Benchmark for BeI2 (Ibam)

Volume. Calculations give 31.95 Å³/atom with HSE06+D3. In the lab it is 34.29 Å³/atom (diffraction).

Density. Calculations give 4.55 g/cm³ with HSE06+D3. Experiment gives 4.325 g/cm³ (orthorhombic, 298 K).